Computed values

compound, symmetry, system, method, remark, highest-frequency Γ mode without LO–TO splitting [1/cm], measured
orthorhombic titanium niobium germanide (TiNbGe), #59, -, PBEsol, without LO-TO splitting, 300, -
tetragonal NaH2N, #113, ε_biax = -0.5% in the (001) plane, PET-OMat-S+D3(BJ) (machine-learned potential), without LO-TO splitting, 3302, "unstrained NaH2N (Fddd): highest zone-centre phonon = 3261 cm⁻¹ (powder, 295 K, Raman spectroscopy)"
orthorhombic Ti4CuAg intermetallic, #65, -, SevenNet-0 (machine-learned potential), without LO-TO splitting, 237, -
tetragonal ScPt2Cu intermetallic, #139, -, r2SCAN, without LO-TO splitting, 247, -
rhombohedral V3Mo2 intermetallic, #166, 3 GPa, r2SCAN, without LO-TO splitting, 284, -
monoclinic lithium copper gallium fluoride (Li2CuGaF6), #12, -, r2SCAN+D4, without LO-TO splitting, 577, -
ScZrTaO6, P42nm, +2.4% biaxial strain in the (001) plane, MACE-MPA-0+D3(BJ) (machine-learned potential), without LO-TO splitting, 772, -
rhombohedral bismuth gallium fluoride (BiGaF6), #148, -, PBEsol, without LO-TO splitting, 573, -
Cd5S2Se3, R-3m, -, r2SCAN, without LO-TO splitting, 262, -
rhombohedral Ir2CoAl4 intermetallic, #166, -, PBEsol, without LO-TO splitting, 368, -
monoclinic zirconium(IV) molybdate, #15, +2% uniaxial deformation along [100], PBEsol, without LO-TO splitting, 998, -
Rb2KRhF6, Fm-3m, -, PBEsol, without LO-TO splitting, 553, -
gallium monoarsenide, -, +2.4% uniaxial deformation along [111], Tersoff (force field), without LO-TO splitting, 345, "unstrained GaAs (F-43m): highest zone-centre phonon = 269.1 cm⁻¹ (polycrystal, 295 K, micro-Raman)"
tetragonal CaV2Ga4 intermetallic, #139, -, PBEsol, without LO-TO splitting, 277, -
trigonal Pt2Al3 intermetallic, #164, -, PBEsol, without LO-TO splitting, 356, -
cubic NiAl2 intermetallic, #225, -, vdW-DF, without LO-TO splitting, 286, -
BeCd4SeTe4, R3m, -, PBEsol, without LO-TO splitting, 462, -
monoclinic calcium copper fluoride (CaCuF4), #14, -, HSE06, without LO-TO splitting, 510, -
Au2AgZn, P4/mmm, at 3 GPa, BLYP, "doubtful: the pseudopotential, basis or grid may have caused an error; without LO-TO splitting", 147, -
monoclinic YInGaAlSb4, #6, -, PBEsol, without LO-TO splitting, 300, -
Pb2ZnSe2Te, P-3m1, -, PET-MAD-S 1.6 (machine-learned potential), without LO-TO splitting, 163, -
rhombohedral TiSi3C4, #160, -, r2SCAN, without LO-TO splitting, 874, -
orthorhombic aluminium(II) oxide, #44, -, PBEsol, without LO-TO splitting, 700, -
tetragonal indium monoantimonide, #129, -, vdW-DF3-opt1, without LO-TO splitting, 143, "InSb (zinc blende, F-43m): highest zone-centre phonon = 180 cm⁻¹ (Raman spectroscopy)"